Simulation summary

With PBEsol, we obtain for monoclinic GeO6Si2 (C2, no. 5) (under uniaxial strain of +2.4% in the [001] direction) a conduction-band effective mass of 0.52 m₀.

With MACE-MPA-0 (machine-learned potential), we obtain for monoclinic GeIn2O7Sn (Cm, no. 8) an atomic volume of 14.3 A^3/atom.

Calculations on Co3P2O9 (I4cm) with PBE+U yield an atomic volume of 13.2 A^3/atom.

With MACE-MPA-0 (machine-learned potential), we obtain for rhombohedral AuCoSe2 (R3m, no. 160) (remark: without LO-TO splitting) a highest-frequency Γ mode without LO–TO splitting of 231 cm⁻¹.

Calculations on B1 NZr with revPBE yield an atomic volume of 12.3 A^3/atom. Measurements on NZr (Fm-3m) find a volume of 11.99 Å³/atom (diffraction).

With PBE, we obtain for a freestanding sheet of ordered Hf0.5Zr0.5PI a calculated E_g of 1.70 eV.

With PBEsol, we obtain for tetragonal ordered InP0.5As0.5 (P-4m2, no. 115) an atomic volume of 26.6 A^3/atom.

Calculations on SnPb2SiO8 (Cmm2) with SevenNet-0+D3(BJ) (machine-learned potential) yield a Voigt–Reuss–Hill shear modulus of 69.58 GPa, a Young's modulus (Voigt–Reuss–Hill average) of 181.3 GPa, a Poisson's ratio from the Hill-averaged bulk and shear moduli of 0.303, a longitudinal sound velocity v_l (polycrystalline) of 5.560 km/s, a polycrystalline shear wave velocity of 2.957 km/s and a Debye temperature derived from elastic moduli of 429.9 K.

Calculations on hexagonal GePd4Pt (P-6m2, no. 187) with TPSS yield a density of states within about 0.2 eV of the Fermi energy of 0.786 states/eV per atom.

Calculations on tetragonal ordered CaCd3Si0.5Ge0.5 (P4mm, no. 99) (under uniaxial strain of -2.4% in the [001] direction) with MACE-MPA-0 (machine-learned potential) yield an atomic volume of 24.4 A^3/atom.

Calculations on B2 AgGd with MACE-MPA-0 (machine-learned potential) yield a formation energy per atom of -0.31 eV per atom.

With PBE, we obtain for orthorhombic Pd5PtSi3 (Amm2, no. 38) (under uniaxial strain of +2.25% in the [001] direction) an atomic volume of 14.6 A^3/atom.

Calculations on trigonal N4Nb2TaTi (P3m1, no. 156) with LDA (remark: doubtful: it includes the strain energy of another functional's geometry) yield a formation energy per atom of -1.62 eV per atom.

With MACE-MPA-0 (machine-learned potential), we obtain for rhombohedral CoGa2Re3V2 (R3m, no. 160) a frequency of the lowest Γ-point optical mode (negative values denote imaginary frequencies) of 87.01 cm⁻¹.

With PBEsol, we obtain for orthorhombic HfO5W (Pmn2_1, no. 31) (remark: doubtful) a direction-averaged hole mass m_h (harmonic mean) of 1.433 m₀.

With PBE, we obtain for a freestanding sheet of HfMoS6Ti (at the lattice parameters of HfSnMoS6) a workfunction of 5.91 eV.

With rev-vdW-DF2, we obtain for GaBAsP (R3m) a direction-averaged hole mass m_h (harmonic mean) of 0.212 m₀.

With HSE06, we obtain for monoclinic Se4VZr (Pc, no. 7) (-3.6% equibiaxial strain in (001), other strain components zero) a highest spin moment of any atom of 1.553 μ_B.

Calculations on trigonal MoNb3W2 (P3m1, no. 156) (under uniaxial strain of +1.6% in the [11-20] direction) with optB88-vdW yield a density of states within about 0.2 eV of the Fermi energy of 0.621 states/eV per atom, a strain energy of 2.557 meV per atom and a tension-positive uniaxial stress of 2.921 GPa.

Calculations on trigonal AsGa2InP2 (P3m1, no. 156) with PBEsol yield an atomic volume of 22.7 A^3/atom.

Calculations on c-BN (-2% (001) biaxial strain) with PBE yield a ρ of 3.571 g/cm3, a mean NN distance of 1.554 Å, a shortest center-to-vertex distance in the B coordination polyhedron of 1.554 Å, a longest B bond length in the first coordination shell of 1.554 Å and an ε_⊥ (normal to the (001) plane) of 0.865 %. When unstrained BN (cubic, F-43m) is measured, the density is 3.48 g/cm³ (theoretical full density).

With TASK, we obtain for trigonal C2HfSi (P3m1, no. 156) (12% unlike-species pairs, P3m1 ordering) a calculated E_g of 1.17 eV.

Calculations on rock-salt CdS (Fm-3m) with HSEsol yield a calculated lowest direct bandgap of 2.601 eV. Measurements on CdS (P63mc) find a band gap of 2.41 eV.

With PBE+D3, we obtain for BaIn2 (P4/nmm) a K_0 of 29 GPa.

Calculations on monoclinic ordered In0.6Al0.4P0.6As0.4 (Cm, no. 8) (-1.5% (001) biaxial strain) with PBEsol yield a lattice parameter a of 13.38 Å, a b lattice parameter of 4.026 Å, a unit cell dimension c of 10.07 Å, a ρ of 4.468 g/cm3, a mean NN distance of 2.431 Å and a shortest center-to-vertex distance in the Al coordination polyhedron of 2.347 Å.

Calculations on hexagonal ordered Sn0.25Si0.25Ge0.5 (P6_3mc, no. 186) (+1.6% (0001) biaxial strain) with LDA yield a density of states within about 0.2 eV of the Fermi energy of 0.046 states/eV per atom.

With LDA, we obtain for hexagonal Li8O6Rh (P6_3cm, no. 185) a calculated E_g of 0.00 eV.

With PET-OMAD-S (machine-learned potential), we obtain for PbGe (F-43m) a Voigt–Reuss–Hill shear modulus of 9.97 GPa, a Young's modulus (Voigt–Reuss–Hill average) of 27.56 GPa, a c11 of 45.04 GPa, a c12 of 35.83 GPa, a c44 of 16.62 GPa and a Poisson's ratio from the Hill-averaged bulk and shear moduli of 0.382.

With PET-OMat-S (machine-learned potential), we obtain for a freestanding sheet of HfSeTe (remark: without LO-TO splitting) a highest-frequency Γ mode without LO–TO splitting of 202 cm⁻¹.

With SevenNet-l3i5 (machine-learned potential), we obtain for orthorhombic ordered Cd0.8Hg0.2Te (Imm2, no. 44) (under uniaxial strain of +1% in the [100] direction) an atomic volume of 36.6 A^3/atom.

With PBE, we obtain for monoclinic PbSSeTe2Zn3 (Cm, no. 8) (remark: doubtful) a direction-averaged optical dielectric constant of 9.295 and a zero-frequency electronic refractive index (directional average) of 3.049.

With PBE, we obtain for cubic SrTiO3 (Pm-3m) (remark: without LO-TO splitting) a highest-frequency Γ mode without LO–TO splitting of 510 cm⁻¹. When SrTiO3 (Pm-3m) is measured, the highest zone-centre phonon is 546.1 cm⁻¹ (cubic perovskite, single crystal, 300 K, FTIR reflectivity).